Q: What does GGA-PBEsol give for a Ge_Sb center in trigonal Y₂Pd₆Sb₃ [P31m] (1 in every 9 substituted)?
A: The N(E) within ~0.4 eV of E_F is 0.433 states/eV per atom.

Task: estimate the HSE result for tetragonal TaVW₄Mo₂ [P-4m2].
Answer: N(E) within ~0.4 eV of E_F 0.361 states/eV per atom

Q: What does r²SCAN give for D03 Fe₃Ge?
A: The N(E) within ~0.4 eV of E_F is 0.781 states/eV per atom, the spin polarisation in the vicinity of the Fermi level is -51.03 % and the maximum site-projected spin moment is 2.705 μ_B.
Measurements on Fe3Ge (Pm-3m) find an ordered moment of 2.2 μB (for Fe, by magnetisation measurements).

Task: estimate the r²SCAN result for SrCuBi [P4/nmm].
Answer: N(E) within ~0.4 eV of E_F 0.123 states/eV per atom

Task: estimate the HSE result for orthorhombic Sc₂ZrCoCu₂Al₃ [Amm2].
Answer: N(E) within ~0.4 eV of E_F 0.589 states/eV per atom

Task: estimate the HSE result for a neutral Rh vacancy (site 2 of 2) in HfNbRh6 [P4/mmm] (32-atom cell).
Answer: N(E) within ~0.4 eV of E_F 0.525 states/eV per atom

Task: estimate the r²SCAN result for a Mn_Fe center (site 2 of 2) in tetragonal Fe₃Pt₄Cu [P4/mmm] (x_Mn = 8.33%).
Answer: N(E) within ~0.4 eV of E_F 0.597 states/eV per atom, spin polarisation in the vicinity of the Fermi level -44.68 %, net magnetic moment of the simulation cell (spin only) 43.95 μ_B and maximum site-projected spin moment 3.857 μ_B

Q: What does r²SCAN give for rhombohedral Sc₄PtCu₂Al [R-3m]?
A: The N(E) within ~0.4 eV of E_F is 0.609 states/eV per atom.

Q: What does r²SCAN give for monoclinic Ag₂V₂TiS₆ [C2/m]?
A: The N(E) within ~0.4 eV of E_F is 0.458 states/eV per atom.

Q: What does r²SCAN give for cubic ordered Ta₂.₇₅Nb₀.₂₅Cr [Pm-3m]?
A: The N(E) within ~0.4 eV of E_F is 1.188 states/eV per atom and the alloy formation enthalpy from the Fm-3m parent compounds Nb₃Cr and Ta₃Cr is -6.315 meV atom⁻¹.

Q: What does HSE give for a neutral Hf_Al center in monoclinic Hf₆MoAl [C2/m] (32 atoms/cell)?
A: The N(E) within ~0.4 eV of E_F is 0.778 states/eV per atom.

Q: What does rVV10 give for a neutral S vacancy (site 6 of 7) in Ta2W2S7Te [P1] (24-atom cell) (remark: doubtful: it relaxed to a cell whose proportions differ from the given one's by over 8%)?
A: The N(E) within ~0.4 eV of E_F is 0.375 states/eV per atom.

Task: estimate the HSE result for a neutral In vacancy in Pd9CuIn2 [P4/mmm] (24-atom cell).
Answer: N(E) within ~0.4 eV of E_F 0.670 states/eV per atom

Task: estimate the r²SCAN result for Si substituting for As in Pt5NiAs [Pmmm] (1 in 4) (remark: doubtful: the cells may be in different spin or electronic states, so their differences needn't come from the stated change).
Answer: N(E) within ~0.4 eV of E_F 0.650 states/eV per atom and maximum site-projected spin moment 1.362 μ_B

Q: What does GGA-PBEsol give for a neutral Rh vacancy (next to 2 Co and 10 Rh) in Rh7Co2 [P-31m] (27-atom cell) (remark: not the ground state)?
A: The N(E) within ~0.4 eV of E_F is 1.524 states/eV per atom, the spin polarisation in the vicinity of the Fermi level is -2.09 %, the net magnetic moment of the simulation cell (spin only) is 12.82 μ_B and the maximum site-projected spin moment is 1.805 μ_B.

Task: estimate the HSE result for tetragonal V₅RuGa₂ [P-4m2].
Answer: N(E) within ~0.4 eV of E_F 0.704 states/eV per atom

Task: estimate the AM05 result for an As_Ge center in a sheet of GeSbTe₃ (x_As = 14.3%).
Answer: N(E) within ~0.4 eV of E_F 0.523 states/eV per atom

Task: estimate the r²SCAN result for a vanadium-on-tungsten substitution in monoclinic tungsten diarsenide [C2/m] (1 in every 12 substituted).
Answer: N(E) within ~0.4 eV of E_F 0.400 states/eV per atom

Q: What does r²SCAN give for a Mg_Ti center in cubic Ti₃Sn [Pm-3m] (1 in every 24 substituted)?
A: The N(E) within ~0.4 eV of E_F is 1.291 states/eV per atom.

Task: estimate the GGA-PBEsol result for monoclinic FeCoPt₃Ni₄ [Cm].
Answer: N(E) within ~0.4 eV of E_F 1.118 states/eV per atom, spin polarisation in the vicinity of the Fermi level -41.16 %, Voigt–Reuss–Hill shear modulus 104.3 GPa, isotropic Young's modulus in the Voigt–Reuss–Hill (VRH) scheme 273.5 GPa, max. Γ phonon freq. (computed cell) 253.2 cm-1 and maximum site-projected spin moment 2.875 μ_B

Q: What does r²SCAN give for Fe substituting for Pt (site 1 of 2) in La3IrPt2 [C2/m] (1 in 12)?
A: The N(E) within ~0.4 eV of E_F is 0.599 states/eV per atom, the spin polarisation in the vicinity of the Fermi level is -1.27 %, the net magnetic moment of the simulation cell (spin only) is 1.941 μ_B and the maximum site-projected spin moment is 2.670 μ_B.

Q: What does r²SCAN+rVV10 give for Fe substituting for Pt (next to 1 S, 1 Se and 4 Te) in Pt4SSe4Te3 [P1] (1 in 8)?
A: The N(E) within ~0.4 eV of E_F is 0.271 states/eV per atom, the spin polarisation in the vicinity of the Fermi level is -15.43 %, the net magnetic moment of the simulation cell (spin only) is 1.11 μ_B and the maximum site-projected spin moment is 1.426 μ_B.

Task: estimate the HSE result for a Zn_Au center (next to 9 Au and 3 Cu) in hexagonal Au₅Cu [P-62m] (1 in every 30 substituted) (remark: doubtful: the average over energy may be far from the value at the Fermi level itself, and can even change the other way).
Answer: N(E) within ~0.4 eV of E_F 0.259 states/eV per atom

Task: estimate the BLYP result for a W_Sc center in cubic ScZrRuIr [F-43m] (1 in every 8 substituted).
Answer: N(E) within ~0.4 eV of E_F 0.642 states/eV per atom